Computed values

We ran DFT-r2SCAN on triclinic Ir<sub>17</sub>MnLa<sub>27</sub> (space group P1, no. 1) and found that its D<sub>calc</sub> is 9.68 g cm⁻³, its decomposition energy ΔE<sub>d</sub> (compound minus competing phases) is 38 meV/atom, its atomization energy per atom is 5.80 eV/atom and its density of states at the Fermi level is 0.76 per eV per atom.
When the monoclinic Sc<sub>5</sub>S<sub>6</sub> (10-1) surface (space group C2/m, no. 12) is calculated with r2SCAN+rVV10, the workfunction is 3.22 eV.
When monoclinic AlCd<sub>2</sub>BiO<sub>6</sub> (space group P2<sub>1</sub>/c, no. 14) is calculated with r2SCAN+rVV10, the enthalpy of formation is -1.71 eV/atom.
We ran DFT-r2SCAN on orthorhombic Ti<sub>5</sub>Sb (space group Cmmm, no. 65) and found that its average volume per atom is 17.8 A^3/atom.
When BaDy2O4 (space group Pnma) is calculated with DFT-r2SCAN, the enthalpy of formation is -3.61 eV/atom.
When the triclinic Ni<sub>7</sub>Hf<sub>3</sub> (11-1) surface (space group P-1, no. 2) (non-spin-polarized) is calculated with DFT-r2SCAN, the γ<sub>surf</sub> is 2.42 J/m^2.
We ran DFT-r2SCAN on orthorhombic Al<sub>2</sub>Pt<sub>3</sub>Y (space group Imma, no. 74) and found that its magnetization M is 0.00 μ_B/atom.
We ran r2SCAN+rVV10 on the α-thallium metal (0001) surface and found that its workfunction is 3.74 eV. As measured, Tl (P63/mmc) has a work function of 3.84 eV (compiled value for the polycrystalline element).
We ran DD-RSH-CAM with spin-orbit coupling on orthorhombic SnBa<sub>3</sub>O<sub>4</sub> (space group Pmn2<sub>1</sub>, no. 31) and found that its computed DD-RSH-CAM direct–fundamental gap difference E<sub>g</sub>,dir − E<sub>g</sub> is 0.64 eV.
We ran DFT-r2SCAN on the orthorhombic TiPrN<sub>2</sub> (101) surface (space group Pmmn, no. 59) (remark: on (101), N next to Pr, H to N and Pr) and found that its DFT-r2SCAN reaction barrier for NH<sub>3</sub> dissociation from the adsorbed molecular precursor is 0.33 eV and its NH<sub>3</sub> dissociation TS energy (r2SCAN) is -0.601 eV.
We ran DFT-r2SCAN on cubic Zn<sub>3</sub>Ni<sub>4</sub>Si (space group Im-3m, no. 229) and found that its average volume per atom is 11.3 A^3/atom.
When the monoclinic BeZnGe<sub>2</sub>N<sub>4</sub> (230) surface (space group Pc, no. 7) is calculated with DFT-r2SCAN (remark: may be polar), the γ<sub>surf</sub> is 2.12 J/m^2.